Simulation summary

With PBEsol, we obtain for a (110)-oriented La2Ni3 surface in Cmce (4.4 Å slab) a computed band gap of 0.00 eV.
With PBEsol, we obtain for a (11-20)-oriented Ru2IrCo4 surface in R3m (6.5 Å slab) a computed band gap of 0.00 eV.
Calculations on a (10-10)-oriented InGeO3 surface in P-31m (18.5 Å slab) with HSE06 yield a computed band gap of 2.57 eV.
Calculations on a (010)-oriented Ta2WMo2 surface in Fmm2 (4.6 Å slab) with HSE06 yield a computed band gap of 0.00 eV.
Calculations on the (110) surface of Ca2GaSi in Amm2 (8.9 Å film) with LDA yield a computed band gap of 0.00 eV.
With PBEsol, we obtain for a (100)-oriented W5Mo7 surface in C2/m (20.0 Å slab) a computed band gap of 0.00 eV.
Calculations on TiMoAl2 in Imm2 with HSE06 yield a computed band gap of 0.00 eV.
Calculations on a (110) slab of TiTaMnIr (≈9 Å thick, Ir → Pt substitution at the outermost Ir sites) with HISS yield a computed band gap of 0.00 eV.
With HISS, we obtain for a (100)-oriented TiS surface in I41md (11.2 Å slab) a computed band gap of 0.43 eV.
Calculations on a (010)-oriented GaO surface in Immm (4.0 Å slab) with r2SCAN+D3(BJ) yield a computed band gap of 3.14 eV.
Calculations on the (100) surface of La5IrGa2 in Pbam (15.8 Å film) with HSE06 yield a computed band gap of 0.00 eV.
Calculations on NbIr3 in Pm-3m with HSE06 yield a computed band gap of 0.00 eV.
With vdW-DF3-opt1, we obtain for the (101) surface of Ta4FeZn in P4/mcc (7.8 Å film) a computed band gap of 0.00 eV.
As measured, bulk SrTa2O6 (phase not stated) has a band gap of 4.4 eV (powder). Calculations on the (11-20) surface of SrTa2O6 in P-31m (7.9 Å film) with HSE06 yield a computed band gap of 5.91 eV.
With rev-vdW-DF2, we obtain for a two-dimensional crystal of Sn2TeS6 in P-31m (4-layer slab) a computed band gap of 0.96 eV.
Calculations on RbLiSnBr3Cl3 in P1 with HSE06 yield a computed band gap of 3.57 eV.
Calculations on a (010)-oriented Ta3Nb2Fe surface in Cmmm (13.5 Å slab) with PBEsol yield a computed band gap of 0.00 eV.
With r2SCAN, we obtain for ordered PbTe0.25Se0.75 in C2/m a computed band gap of 0.00 eV.
Calculations on NbNiGe in Pnma with vdW-DF3-opt1 yield a computed band gap of 0.00 eV.
Calculations on Sb3AsN4O4 in P1 with HSE06 yield a computed band gap of 2.82 eV.
With OFR2, we obtain for WRuCoSi3 in Pmm2 a computed band gap of 0.00 eV.
Calculations on a (0001)-oriented Co2CuSn4 surface in R-3m (8.7 Å slab) with HSE03 yield a computed band gap of 0.00 eV.
With HSE06, we obtain for NaHS in R3m a computed band gap of 4.34 eV.
Calculations on a (110)-oriented CsUAuTe3 surface in Cmcm (4.2 Å slab) with HSE06 yield a computed band gap of 1.69 eV.
With evGW0@r2SCAN, we obtain for InGa3TeSe2S in Pm a computed band gap of 1.85 eV.
Calculations on Lu4Te3S2O2 in C2 with mBJ yield a computed band gap of 1.37 eV.
With PBEsol+D3(BJ), we obtain for a (010)-oriented ordered Cd0.8Zn0.2S surface in Imm2 (10.2 Å slab) a computed band gap of 1.62 eV.
With HSE06+D3(BJ), we obtain for ZrW2MoS8 in Pmm2 a computed band gap of 0.00 eV.
Calculations on a (10-10)-oriented ZrNi2Si surface in P63/mmc (6.8 Å slab) with HSE06 yield a computed band gap of 0.00 eV.
With HSEsol, we obtain for the (100) surface of Y4N3 in I4/mmm (7.3 Å film) a computed band gap of 0.00 eV.
With PBEsol, we obtain for a (110)-oriented IrNi3 surface in P4/mmm (11.0 Å slab) a computed band gap of 0.00 eV.
As measured, bulk NiMoO4 (P2/c) has a band gap of 1.7 eV (polycrystal, 295 K, optical reflectance edge). With BEEF-vdW, we obtain for the (001) surface of wolframite-type NiMoO4 in P2/c (9.7 Å film) (remark: not the ground state) a computed band gap of 0.34 eV.